DFT results

Hf2ZrC3 (Immm) / PBEsol / cell parameter a 3.272 Å / lattice parameter b 4.627 Å / lattice constant c 9.817 Å / calculated density 10.82 g/cm³ / average nearest-neighbor distance ⟨dNN⟩ 2.305 Å
orthorhombic In2AlN2Sb (Imm2, orthorhombic) / PBEsol / cell volume per atom 18.8 A^3/atom
YScAl2N4 (Pmm2) / PBE (remark: without LO-TO splitting) / maximum zone-center phonon frequency (no LO-TO splitting) 684 1/cm
tetragonal Y2VCrO6 (P4/mmm, tetragonal) / PBE / calculated density 5.576 g/cm³ / average nearest-neighbor distance ⟨dNN⟩ 2.060 Å / cell parameter a 3.810 Å / lattice constant c 7.730 Å / avg. NN distance at the Y site (12 neighbors) 2.707 Å
orthorhombic CdZn3O4 (Amm2, orthorhombic), same cell size and shape as MgZn3O4 / r2SCAN / average electron effective mass 0.17 m₀
WTe2 (tungsten ditelluride), 2D sheet, in-plane strain: +0.75%, biaxial / PBE / theoretical minimum direct band gap 0.987 eV
tetragonal NiAg2Cu4 (I4mm, tetragonal) / PBE (remark: doubtful: it includes the strain energy of another functional's geometry) / heat of formation 0.08 eV atom⁻¹
monoclinic MgZn3O4 (Cm, monoclinic), (100)-plane biaxial strain: -4.5% / PET-OMAD-S (machine-learned potential) / E_strained − E_unstrained 32.66 meV per atom / mean biaxial stress (tension positive) -10.14 GPa
NbSe2, sheet, -1.5% biaxial strain in its plane / LDA / theoretical band gap 0.00 eV
orthorhombic YSc2In2N5 (Immm, orthorhombic), (001)-plane biaxial strain: -0.8% / MACE-MPA-0+D3(BJ) (machine-learned potential) / cell volume per atom 12.3 A^3/atom
CsAsF6 (R-3) / r2SCAN / heat of formation -2.67 eV atom⁻¹
trigonal WMoSe3Te (P3m1, trigonal), uniaxial strain ∥ [0001]: -2.4% / HSE06 / theoretical band gap 0.95 eV
hexagonal Ge3Si3N8 (P-6, hexagonal) / PBE (remark: doubtful) / mh* (harmonic average over directions) 5.999 m₀
Zn6S5Te (Cm) / PET-OMAD-S (machine-learned potential) (remark: without LO-TO splitting) / maximum zone-center phonon frequency (no LO-TO splitting) 334 1/cm
HgS (P63mc) / r2SCAN / heat of formation -0.23 eV atom⁻¹ [observed: HgS (α (cinnabar), P3121): formation enthalpy = -58.2 kJ/mol, or -0.302 eV/atom (298 K)]
beta-Ga2O3 (C2/m), +2% biaxial strain in the (100) plane / PET-OMat-S (machine-learned potential) / cell volume per atom 11.2 A^3/atom [observed: unstrained Ga2O3 (C2/m): volume = 10.44 Å³/atom (273 K, diffraction)]
monoclinic In4P2AsSb (Pm, monoclinic) / r2SCAN / bulk modulus K 57 GPa
orthorhombic HfZrTi2S8 (Pmm2, orthorhombic) / r2SCAN / theoretical minimum direct band gap 0.916 eV
orthorhombic VTa2NbO8 (Cmmm, orthorhombic) / CHGNet 0.3.0 (machine-learned potential) / Hill-averaged shear modulus GH 41.32 GPa / Young's modulus (Voigt–Reuss–Hill average) 114.1 GPa / Poisson's ratio (Voigt–Reuss–Hill average) 0.381 / isotropic aggregate VP 5.446 km s⁻¹ / S-wave velocity of the polycrystalline material 2.388 km s⁻¹ / ΘD (elastic) 349.6 K
V (Im-3m) / PBEsol / cell volume per atom 13.0 A^3/atom [observed: volume = 13.88 Å³/atom (diffraction)]
monoclinic Ba4GaTaO8 (C2/m, monoclinic), uniaxial strain ∥ [100]: +3.6% / HSE06@PBE / theoretical band gap 4.97 eV
rhombohedral LaLuAl2O6 (R32, rhombohedral), uniaxial strain ∥ [0001]: -1% / PBEsol / mean transverse normal strain 0.188 %
orthorhombic Ba3HfTi2O9 (Pmm2, orthorhombic), (100)-plane biaxial strain: +2.4%, cell clamped out of plane / r2SCAN (remark: doubtful) / mh* (harmonic average over directions) 1.399 m₀
TaTiB2 (R-3m) / MACE-MPA-0 (machine-learned potential) / elastic stiffness constant C44 180.5 GPa / Poisson's ratio (Voigt–Reuss–Hill average) 0.259 / isotropic aggregate VP 6.904 km s⁻¹ / S-wave velocity of the polycrystalline material 3.935 km s⁻¹ / ΘD (elastic) 571.6 K
rhombohedral InAlSe3 (R-3c, rhombohedral), at 4 gigapascals / PBE / dilatation ΔV/V -6.073 %
cubic double perovskite strontium magnesium tungstate / HSE06@PBE / theoretical band gap 4.66 eV [observed: Sr2MgWO6 (I4/m): optical gap = 3.6 eV (at room temperature, from the onset of optical absorption)]
trigonal Ca2NH (calcium nitride hydride) (P-3m1, trigonal), uniaxial strain ∥ [0001]: -2% / GW (G0W0@PBE) (remark: doubtful: the result may have an error that comes from the set-up or the analysis) / theoretical minimum direct band gap 2.178 eV
LuAl3O6 (R3), on the lattice of GaAl3O6 / MACE-MPA-0 (machine-learned potential) / lowest zone-centre optic mode frequency (negative when imaginary) 164.9 1/cm
MnI2 (C2/m), +0.8% uniaxial strain along [010] / SCAN / largest atomic spin magnetic moment 4.454 Bohr magnetons [observed: unstrained MnI2 (CdI2 type, P-3m1): ordered moment = 4.6 μB (for Mn, helimagnetic phase)]
trigonal AuBSe2 (P3m1, trigonal), (0001)-plane biaxial strain: -1.5% / PBE+D3(BJ) / cell volume per atom 18.5 A^3/atom
tetragonal LaYTi2O6 (P4/mmm, tetragonal), same cell size and shape as LaYAl2O6 / r2SCAN+rVV10 / density of states within about 0.2 eV of the Fermi energy 0.350 states/eV per atom
theta-CuGa2 (P4/mmm, tetragonal) / r2SCAN / cell volume per atom 15.3 A^3/atom [observed: volume = 15.59 Å³/atom (diffraction)]